| crystal | space group | case | lab value | theory | remark | result |
|---|---|---|---|---|---|---|
| Al₃La₃PdSi₂ | P31m | copper dopant on a silicon site (Cu_Si), 1/12 substitution | - | r2SCAN+SOC | - | average DOS within approximately ±0.4 eV of the Fermi level 0.471 states/eV per atom |
| TaWMo14 | P4/mmm | neutral Mo vacancy (site 1 of 5), 32-atom cell | - | DFT-r2SCAN | - | mean radial displacement of the defect's first coordination shell (positive outward) -0.005 Å; largest displacement of a host atom 0.032 Å |
| Co₇Rh₃ | P6̄m2 | ruthenium dopant on a cobalt site (Ru_Co) (site 2 of 4), dopant: Ru, 14.3% | - | PBEsol+SOC | - | average DOS within approximately ±0.4 eV of the Fermi level 1.268 states/eV per atom; net μ_spin per cell 11.04 Bohr magnetons; max. atomic spin moment ms 1.778 Bohr magnetons; maximum magnitude of the site-projected orbital moment 0.092 Bohr magnetons |
| In2SSe2 | C2/m | - | - | rVV10 | - | formation energy from the elements -0.49 eV per atom |
| Pb5S4Se | I4/m | (001) surface, 11.9 Å film | - | DFT-HSE06 | - | calculated bandgap 2.20 eV |
| NdRbS₂ | R3̄m | - | volume = 29.06 Å³/atom (293 K, diffraction) | SevenNet-0+D3(BJ) (machine-learned potential) | - | atomic volume 28.8 Å3/atom |
| iron(II) tantalate(010) slab | C2/m | 5.6 Å slab | - | DFT-HSE06 | - | max. atomic spin moment ms 3.594 Bohr magnetons |
| Co2Pt2Ni3 | C2/m | (100) surface, 8.0 Å film | - | BEEF-vdW | doubtful: it includes the strain energy of another functional's geometry | surface energy γ 2.26 J/m² |
| Ag₆CaLa₂(101̄0) slab | P6/mmm | 21.4 Å slab | - | DFT-r2SCAN | - | average DOS within approximately ±0.2 eV of the Fermi level 0.669 states/eV per atom |
| CGaMo₂ MAX phase | P6₃/mmc | platinum dopant on a molybdenum site (Pt_Mo), 1/16 substitution | - | DFT-PBEsol | - | average DOS within approximately ±0.4 eV of the Fermi level 0.555 states/eV per atom |
| Ba₂BiO₆Ta | R3̄ | lanthanum dopant on a barium site (La_Ba), 1/8 substitution | - | Hartree-Fock | - | net μ_spin per cell 1 Bohr magnetons; max. atomic spin moment ms 0.405 Bohr magnetons |
| C₃O₂Ti₆ | C2/m | - | - | DFT-r2SCAN | - | average DOS within approximately ±0.4 eV of the Fermi level 0.367 states/eV per atom |